Simulation summary

alpha-germanium selenide (Pnma), two-dimensional crystal, number of layers: 3
functional: HSE06
electron affinity: 3.4 eV
measured: GeSe (Pnma): electron affinity 4.27 eV (ionisation energy less the band gap)